| crystal | space group | experiment | functional | volume per atom [Å³/atom] |
|---|---|---|---|---|
| InPd2Ca2 | C2/c | - | PBEsol | 22 |
| Ru3Fe | P63/mmc | - | PBEsol | 12 |
| NiAl5 | C2/m | - | LDA | 14 |
| Rb3CsAs4O8 | Pm | - | MACE-MPA-0+D3(BJ) (machine-learned potential) | 20 |
| TiHfPb2O6 | Amm2 | - | MACE-MPA-0 (machine-learned potential) | 14 |
| Si3HfO8 | Pmmm | - | MACE-MPA-0 (machine-learned potential) | 9 |
| In4Ga2As5P | Cm | - | LDA | 25 |
| Si4Ge3C | P-43m | - | PBE | 18 |
| zinc-blende SiGe | - | - | GFN1-xTB (tight binding) | 23 |
| WC-type TaC | P-6m2 | TaC (Fm-3m): volume 11.04 Å³/atom (diffraction) | PET-OMat-S (machine-learned potential) | 12 |
| zinc oxide (ZnO) | - | volume 11.90 Å³/atom (293 K, diffraction) | PBEsol | 12 |
| SnCu2Ag | Pmn21 | - | PBEsol | 15 |
| CaF2-type nickel disilicide | - | volume 13.17 Å³/atom (diffraction) | PBEsol | 13 |
| SnInAu | Amm2 | - | PBEsol | 24 |
| MoZrP2 | P-6m2 | - | PET-OMAD-S (machine-learned potential) | 16 |
| NbTaO5 | Cm | - | PBE | 18 |
| K3SbS4 | Cmc21 | volume 29.12 Å³/atom (diffraction) | PBE+D3 | 29 |
| GaAl3B2P6 | Cm | - | PBE | 17 |
| MgCaF4 | P4/mmm | - | AM05 | 12 |
| RuZrSi2 | Pmc21 | - | PBEsol | 16 |
| Sb4S3Te3 | Cm | - | SevenNet-l3i5 (machine-learned potential) | 32 |
| B1 indium nitride | - | InN (P63mc): volume 15.39 Å³/atom (diffraction) | PBE | 13 |
| ThAl2 | P6/mmm | volume 23.13 Å³/atom (diffraction) | r²SCAN | 23 |
| Sc2YN3 | P-3m1 | - | PBEsol | 12 |